Calculated properties

Within r2SCAN+D3(BJ), the (010) surface plane of monoclinic InGaAs$_2$ (space group Cm) (film 6.2 angstroms in thickness) is found to have a valence band maximum below the vacuum level of 5.15 eV.
The (101) surface plane of tetragonal Sr-122 (space group I4/mmm) (film 3.7 angstroms in thickness) was studied in r2SCAN (remark: doubtful), where its valence band maximum below the vacuum level equals 4.62 eV.
A freestanding sheet of 4H-tin disulfide (number of layers: 3) was studied in PBE+D3(BJ), where its valence band maximum below the vacuum level equals 6.65 eV. When SnS2 (P-3m1) is measured, the ionisation energy is 6.44 eV (single crystal, 300 K, slight surface contamination, possible band bending, XPS).
The (100) surface plane of monoclinic Ga$_3$As$_2$Sb (space group C2) (film 18.5 angstroms in thickness) was studied in PBEsol, where its valence band maximum below the vacuum level equals 4.72 eV.
The (0001) surface of Rb3Bi (space group P63/mmc) (11.6 Å film) was studied in optB86b-vdW, where its valence band maximum below the vacuum level equals 2.38 eV.
Within PBEsol, a freestanding sheet of Ga$_2$SeS (remark: doubtful) is found to have a valence band maximum below the vacuum level of 5.92 eV.
The (001) surface plane of alpha-cristobalite silica (film 5.3 angstroms in thickness) was studied in PBE0@PBE, where its valence band maximum below the vacuum level equals 9.78 eV. In the lab, SiO2 (amorphous) shows an ionisation energy of 9.4 eV.
Within RPBE, the (010) surface of monoclinic HfO2 (space group P21/c) (10.4 Å film) is found to have a valence band maximum below the vacuum level of 3.46 eV.
The (100) surface plane of monoclinic magnesium metasilicate (space group C2/m) (film 20.8 angstroms in thickness) was studied in PBE+D3(BJ), where its valence band maximum below the vacuum level equals 6.53 eV.
Within r2SCAN+D3(BJ), a freestanding sheet of romarchite (tin monoxide) (number of layers: 2) is found to have a valence band maximum below the vacuum level of 4.69 eV. In the lab, SnO (P4/nmm) shows an ionisation energy of 4.65 eV (film, p-type, measured in air, photoelectron spectroscopy in air).
The (110) surface plane of zincblende gallium nitride (space group F$\bar{4}$3m) (film 6.4 angstroms in thickness) was studied in HSE06@PBE, where its valence band maximum below the vacuum level equals 6.67 eV. Measurements on GaN (P63mc) find an ionisation energy of 7.5 eV (p-type; sum of electron affinity and band gap).
A (110) slab of barium telluride (~10 Å thick, outermost Ba replaced by Sr) was studied in WC, where its valence band maximum below the vacuum level equals 4.05 eV.
The (11$\bar{2}$0) surface plane of delafossite copper indium oxide (film 6.7 angstroms in thickness) was studied in r2SCAN, where its valence band maximum below the vacuum level equals 4.65 eV.
A freestanding sheet of orthorhombic boron nitride (space group Fmm2) (number of layers: 5) was studied in rev-vdW-DF2, where its valence band maximum below the vacuum level equals 6.04 eV.
A freestanding sheet of monoclinic Sb$_2$SeTe$_2$ (space group Pm) (number of layers: 2) was studied in PBE+D3(BJ) (remark: doubtful), where its valence band maximum below the vacuum level equals 4.97 eV.
The (001) surface of karrooite (MgTi2O5) (space group Cmcm) (5.1 Å film) was studied in LDA, where its valence band maximum below the vacuum level equals 6.32 eV.
Within PBE, the (11$\bar{2}$0) surface plane of wurtzite silver bromide (film 8.7 angstroms in thickness) is found to have a valence band maximum below the vacuum level of 6.04 eV. In experiments on AgBr (Fm-3m), the ionisation energy is 6 eV (photoemission threshold).
The (101) surface plane of tetragonal indium monotelluride (space group I4/mcm) (film 8.3 angstroms in thickness) was studied in PBE, where its valence band maximum below the vacuum level equals 4.47 eV.
Within PBE+D3(BJ), a freestanding sheet of monoclinic In$_5$GaSe$_6$ (space group Cm) (number of layers: 2) (remark: doubtful) is found to have a valence band maximum below the vacuum level of 5.66 eV.
Within PBE0@PBE, a freestanding sheet of triclinic diphosphorus trisulfide (space group P$\bar{1}$) (1-layer) is found to have a valence band maximum below the vacuum level of 6.61 eV.
Within PBEsol, Cd₃SSeTe(1 0 0) (space group Imm2, orthorhombic) (4.4-Å-thick slab) is found to have a valence band maximum below the vacuum level of 5.43 eV.
Within PBE+D3, the (0001) surface plane of β-tin nitride (space group P6$_3$/m) (film 6.9 angstroms in thickness) is found to have a valence band maximum below the vacuum level of 5.80 eV. Experiment gives Sn3N4 (Fd-3m) an ionisation energy of 5.9 eV (film).
Within r2SCAN+D3(BJ), the (10$\bar{1}$0) surface plane of wurtzite magnesium telluride (film 4.0 angstroms in thickness) is found to have a valence band maximum below the vacuum level of 6.08 eV.
Within PBE, the (010) surface plane of orthorhombic GeSi$_5$ (space group Imm2) (17.4 Å film with H-terminated surfaces) is found to have a valence band maximum below the vacuum level of 4.46 eV.
Within PBE, the (110) surface plane of tetragonal Sc$_3$Y$_2$N$_5$ (space group I4/mmm) (film 9.4 angstroms in thickness) is found to have a valence band maximum below the vacuum level of 3.23 eV.
Within PBE, the (100) surface plane of orthorhombic In$_2$AlAs$_2$Sb (space group Imm2) (film 8.7 angstroms in thickness) is found to have a valence band maximum below the vacuum level of 4.86 eV.
Within PBE+D3(BJ), a freestanding sheet of rhombohedral antimony telluride (space group R$\bar{3}$m) (number of layers: 3) is found to have a valence band maximum below the vacuum level of 4.54 eV.
Within RPBE, a freestanding sheet of monoclinic In$_6$Se$_5$S (space group Cm) (number of layers: 2) (remark: doubtful) is found to have a valence band maximum below the vacuum level of 5.68 eV.
The (110) surface of galena (PbS) (space group Fm-3m) (8.5 Å film) was studied in HSE06, where its valence band maximum below the vacuum level equals 5.16 eV. Experimentally, PbS (Fm-3m) has an ionisation energy of 5 eV (photoemission threshold).
A freestanding sheet of monoclinic SnPtS$_4$ (space group P2/m) (1-layer) was studied in LDA, where its valence band maximum below the vacuum level equals 6.25 eV.
The (110) surface plane of HP3-silicon disulfide (film 10.0 angstroms in thickness) was studied in PBE, where its valence band maximum below the vacuum level equals 6.76 eV.
The (110) surface of chalcopyrite CuInSe2 (space group I-42d) (4.1 Å film) was studied in MS2, where its valence band maximum below the vacuum level equals 5.35 eV. Measurements on CuInSe2 (I-42d) find an ionisation energy of 5.65 eV (single crystal, (011) face, photoelectron spectroscopy).